Calculated properties

DFT (r2SCAN) run on TiHfCN in I-4m2 finished: lattice constant a = 4.447 Å, lattice constant c = 8.921 Å, density = 9.503 g/cm³, mean distance to the nearest neighbour = 2.204 Å
DFT-PBE run on SrPbGeO4 in P212121, (010)-plane biaxial strain: +0.75% finished: lattice constant a = 6.136 Å, lattice constant b = 7.388 Å, lattice constant c = 10.17 Å, density = 6.216 g/cm³, mean distance to the nearest neighbour = 1.958 Å, shortest distance from O to its first shell of neighbours = 1.767 Å
DFT-PBE run on orthorhombic La2TiO5, -3% strain applied along the [100] axis finished: lattice constant a = 10.73 Å, lattice constant b = 3.955 Å, lattice constant c = 11.71 Å, density = 5.425 g/cm³, mean distance to the nearest neighbour = 2.079 Å, shortest distance from La to its first shell of neighbours = 2.392 Å; vs observed: La2TiO5 (Pnma): a = 11.009, b = 3.943, c = 11.406 Å (diffraction, on the paper's own axes); unstrained La2TiO5 (Pnma): density 5500 kg/m³
PBE+U run on Eu3TlAs3 in Pnma finished: lattice constant a = 13.04 Å, lattice constant b = 4.473 Å, lattice constant c = 14.26 Å
PBE+U run on SrGd2AlP3 in Cmce finished: lattice constant a = 18.46 Å, lattice constant b = 6.038 Å, lattice constant c = 11.93 Å
DFT-PBEsol run on Rb3CrBr6 in I4/mmm, at 2 GPa finished: lattice constant a = 7.831 Å, lattice constant c = 11.48 Å, density = 3.717 g/cm³, mean distance to the nearest neighbour = 2.680 Å, shortest distance from Rb to its first shell of neighbours = 3.189 Å, longest distance from Rb to its first shell of neighbours = 3.244 Å
DFT-PBE run on GeSiN2O in Cc, at 6 GPa finished: lattice constant a = 9.044 Å, lattice constant b = 5.537 Å, lattice constant c = 4.957 Å, density = 3.873 g/cm³, mean distance to the nearest neighbour = 1.706 Å, shortest distance from Si to its first shell of neighbours = 1.642 Å
DFT (r2SCAN) run on SnSi3 in P3m1 finished: lattice constant a = 4.004 Å, lattice constant c = 26.86 Å, density = 3.614 g/cm³, mean distance to the nearest neighbour = 2.434 Å, shortest distance from Sn to its first shell of neighbours = 2.519 Å, longest distance from Sn to its first shell of neighbours = 2.701 Å
DFT-PBE run on AgCuS in Cmcm, (010)-plane biaxial strain: -1.2% finished: lattice constant a = 3.926 Å, lattice constant b = 6.906 Å, lattice constant c = 8.367 Å, density = 5.958 g/cm³, mean distance to the nearest neighbour = 2.330 Å, shortest distance from Ag to its first shell of neighbours = 2.440 Å; vs observed: AgCuS (Cmcm): a = 4.06, b = 6.66, c = 7.99 Å (diffraction, on the paper's own axes); unstrained AgCuS (stromeyerite, Cmcm): density 6.26 g/cm³ (from X-ray cell)
DFT (LDA) run on Ta2VN3 in P-6 finished: lattice constant a = 5.057 Å, lattice constant c = 2.801 Å, density = 12.17 g/cm³, mean distance to the nearest neighbour = 2.037 Å, shortest distance from V to its first shell of neighbours = 2.060 Å, longest distance from V to its first shell of neighbours = 2.060 Å
DFT-PBEsol run on Pt3NiSi4 in Pm, (001)-plane biaxial strain: -1% finished: lattice constant a = 5.407 Å, lattice constant b = 3.491 Å, lattice constant c = 5.937 Å, density = 11.21 g/cm³, mean distance to the nearest neighbour = 2.369 Å, shortest distance from Ni to its first shell of neighbours = 2.338 Å
DFT-PBE run on PtPdNi2 in Pmmm finished: lattice constant a = 2.714 Å, lattice constant b = 3.622 Å, lattice constant c = 5.421 Å, density = 13.05 g/cm³, mean distance to the nearest neighbour = 2.632 Å